DFT results

When K3Bi3Te2SSe3 (No. 8) is calculated with r2SCAN, the V/N is 32.2 Å^3/atom.
When LaScGeO5 (No. 15) is calculated with PBEsol, the V/N is 13.3 Å^3/atom.
We ran PBEsol on Zr3Pb (No. 63) and found that its V/N is 22.1 Å^3/atom.
When Pb2HgZn3O6 (No. 156) is calculated with r2SCAN, the V/N is 15.3 Å^3/atom.
We ran r2SCAN+D4 on K2Cu2SeS (C2/m) and found that its V/N is 22.5 Å^3/atom.
When Si5C (P3m1) (-0.8% biaxial strain in the (0001) plane) is calculated with Tersoff (force field), the V/N is 16.1 Å^3/atom.
We ran r2SCAN+D3(BJ)-ATM on MgPd2Cu (No. 225) and found that its V/N is 14.1 Å^3/atom.
When ZrSi2-type hafnium digermanide ((010)-plane biaxial strain: -4.5%) is calculated with r2SCAN, the V/N is 16.9 Å^3/atom. When unstrained HfGe2 (Cmcm) is measured, the volume is 18.03 Å³/atom (diffraction).
We ran r2SCAN on ZnSn (No. 221) and found that its V/N is 21.3 Å^3/atom.
When CsRbTlInTe2 (Pm) is calculated with r2SCAN, the V/N is 43.7 Å^3/atom.
When Al4AsSb3 (No. 38) (external pressure of 3 GPa) is calculated with r2SCAN, the V/N is 26.6 Å^3/atom.
We ran HSE06 on Ca3SeC3 (P-6m2) (-1.5% uniaxial strain along [0001]) and found that its V/N is 18.8 Å^3/atom.
We ran SevenNet-l3i5+D3(BJ) (machine-learned potential) on AgBiOSe (No. 129) ((110)-plane biaxial strain: -1.5%) and found that its V/N is 18.4 Å^3/atom.
We ran LDA on Cu2ZnSiSSe3 (Cm) (-0.8% biaxial strain in the (001) plane) and found that its V/N is 19.4 Å^3/atom.
We ran r2SCAN on V3MoW (No. 63) and found that its V/N is 14.1 Å^3/atom.
We ran MACE-MPA-0 (machine-learned potential) on HfZr2C3 (No. 156) and found that its V/N is 16.2 Å^3/atom.
When YSeO3F (No. 11) is calculated with PBEsol, the V/N is 16.5 Å^3/atom.
We ran LDA on Mg6SSe2Te3 (Pm) (-2.4% biaxial strain in the (100) plane) and found that its V/N is 27.9 Å^3/atom.
When CsKHgO2 (No. 107) is calculated with PBEsol, the V/N is 24.7 Å^3/atom.
We ran BEEF-vdW on LiIrO2 (No. 166) and found that its V/N is 10.2 Å^3/atom.
We ran r2SCAN on MgCdSSe (No. 25) ((010)-plane biaxial strain: +1.6%) and found that its V/N is 26.1 Å^3/atom.
When Y8Si5C (No. 82) is calculated with r2SCAN, the V/N is 23.3 Å^3/atom.
We ran GFN1-xTB (tight binding) on In2Al2P3As (No. 115) (+3% uniaxial strain parallel to [110]) and found that its V/N is 24.2 Å^3/atom.
We ran PET-OMAD-S (machine-learned potential) on BeHgS2 (Pmc21) and found that its V/N is 18.9 Å^3/atom.
When AlZr2Au3 (No. 123) is calculated with PET-OMAD-S (machine-learned potential), the V/N is 17.9 Å^3/atom.
We ran r2SCAN+SOC on SrCu3Ag2 (No. 44) and found that its V/N is 18.2 Å^3/atom.
When TaNiSi (No. 187) is calculated with MACE-MPA-0 (machine-learned potential), the V/N is 13.5 Å^3/atom.
We ran PBEsol on Ga3Al2N4P (No. 8) ((010)-plane biaxial strain: +1%) and found that its V/N is 12.6 Å^3/atom.
When Au2Cd (Immm) is calculated with PET-OMAD-S (machine-learned potential), the V/N is 17.7 Å^3/atom.
When HfAg2In (No. 216) is calculated with PBEsol, the V/N is 18.7 Å^3/atom.
When La2AuGe (Amm2) is calculated with HISS, the V/N is 28.0 Å^3/atom.
We ran SCAN+rVV10 on NaGeAs (P3m1) and found that its V/N is 23.0 Å^3/atom.